Computed values

At the PBE+D3 level, Sc5Ge3 (P63/mcm, no. 193) shows a volume per atom of 19.5 Å^3/atom.
According to B3LYP, cubic BaSnO3 (Pm-3m, no. 221) has a C33 of 264 GPa, a C44 of 99.5 GPa and a C66 of 99.5 GPa.
At the vdW-DF-cx level, Cu3Mg(OH)6Cl2 (P-3m1, no. 164) shows a magnetic moment per atom of 0.17 μB/atom.
According to revPBE+D3, Sr(NO3)2 (Pa-3, no. 205) has a B_0 of 29 GPa. In the lab, it shows a bulk modulus of 33.7 GPa (at 293 K).
According to vdW-DF3-opt2, villiaumite (NaF) has a TO phonon frequency at Γ of 252 cm^-1. When it is measured, the zone-centre TO phonon is 244 cm⁻¹ (cubic).
At the r2SCAN level, NdPO4 (P21/c) shows a modulus of elasticity in shear (isotropic) of 62.3 GPa, an isotropic Young's modulus of 160 GPa, a Poisson's ratio of a randomly oriented polycrystal of 0.289, a C11 of 271 GPa, a C12 of 73.2 GPa and a C13 of 76.6 GPa. Measurements on NdPO4 (P21/c) find a shear modulus of 63 GPa (polycrystal) and a Young's modulus of 164 GPa (polycrystal).
According to r2SCAN+D4, Re2Al (I4/mmm, no. 139) has a formation energy of -0.31 eV/atom.
At the optB88-vdW level, perovskite KZnF3 (Pm-3m) shows a calculated minimum vertical gap between the valence and conduction bands of 5.51 eV.
At the BEEF-vdW level, hexagonal Na3Sb shows a formation energy of -0.44 eV/atom. Experimentally, it has a formation enthalpy of -200 kJ/mol (298 K, thermochemical tables).
At the vdW-DF3-opt2 level, α-MoSi2 (I4/mmm) shows a modulus of elasticity in shear (isotropic) of 182 GPa, an isotropic Young's modulus of 422 GPa, a Poisson's ratio of a randomly oriented polycrystal of 0.161, a C11 of 398 GPa, a C12 of 112 GPa and a C13 of 88.4 GPa. Experiment gives MoSi2 (I4/mmm) a shear modulus of 162.9 GPa (tetragonal, 298 K, sample density 5.966 g/cm3, about 95% dense), a Young's modulus of 407 GPa (ceramic, sintered), a Poisson's ratio of 0.15 (single crystal, ultrasonic pulse echo at room temperature), a C11 of 417 GPa, a C12 of 115 GPa (C11b, single crystal, 0 K values) and a C13 of 83.8 GPa.
At the PBE level, rutile MnF2 (P42/mnm) shows a modulus of elasticity in shear (isotropic) of 27.2 GPa, an isotropic Young's modulus of 73.6 GPa, a Poisson's ratio of a randomly oriented polycrystal of 0.354, a C11 of 97.0 GPa, a C12 of 74.8 GPa and a C13 of 68.9 GPa. Experiment gives it a shear modulus of 29.99 GPa (rutile, 293 K, Hill average of single-crystal constants, pulse ultrasonic), a Poisson's ratio of 0.343 (rutile, 298 K, Hill average from single-crystal elastic constants, resonance), a C11 of 102.4 GPa (rutile, single crystal, 300 K, ultrasonic velocity), a C12 of 79.5 GPa (rutile, single crystal, 300 K, ultrasonic velocity) and a C13 of 70.9 GPa (295 K, average of earlier room-temperature measurements).
At the r2SCANh level, double perovskite Ca2AlNbO6 shows a total (electronic + ionic) dielectric constant of 23.0. Experimentally, it has a static permittivity of 27 (ceramic, at 7.02 GHz).